Simulation summary

- Ti5GaSb2 (I4/mcm): r2SCAN volume 17.6 Å³/atom
- TlPd2Se3 (P-3m1): r²SCAN+rVV10 volume 22.5 Å³/atom
- NaTaWO6 (R3, no. 146): r2SCAN volume 12.7 Å³/atom
- In2AlAsTe3 (Pm, no. 6): HSE06 volume 32.4 Å³/atom
- Cs2AcIO6 (Fm-3m): HSE06 volume 17.1 Å³/atom
- K4TaSe4F (P-43m, no. 215): r2SCAN volume 32.9 Å³/atom
- Rb2TlAgF6 (Fm-3m, no. 225): HSE06 volume 19.1 Å³/atom
- chromium vanadate (CrVO4) (Cmmm, no. 65): r2SCAN volume 9.6 Å³/atom; vs measured: CrVO4 (Cmcm): volume 11.38 Å³/atom (diffraction)
- YAs2O4Cl (P2/c, no. 13): r²SCAN+D4 volume 14.7 Å³/atom
- BaAu2S8O28 (P-1, no. 2): r²SCAN+rVV10 volume 14.6 Å³/atom
- AgI2Br (Cmcm, no. 63): vdW-DF3-opt2 volume 34.2 Å³/atom
- ZrIr3B2 (P6/mmm, no. 191): r2SCAN volume 12.9 Å³/atom
- 1T-platinum ditelluride: r²SCAN+rVV10 volume 25.0 Å³/atom; vs measured: volume 24.43 Å³/atom (diffraction)
- TlC2O2 (C2/m, no. 12): r2SCAN volume 16.6 Å³/atom
- tantalum dioxyfluoride (TaO2F) (P4/mmm, no. 123): r²SCAN+rVV10 volume 15.0 Å³/atom
- mercuric sulfate (HgSO4) (Pmn21, no. 31): PBEsol volume 12.8 Å³/atom; vs measured: volume 12.59 Å³/atom (diffraction)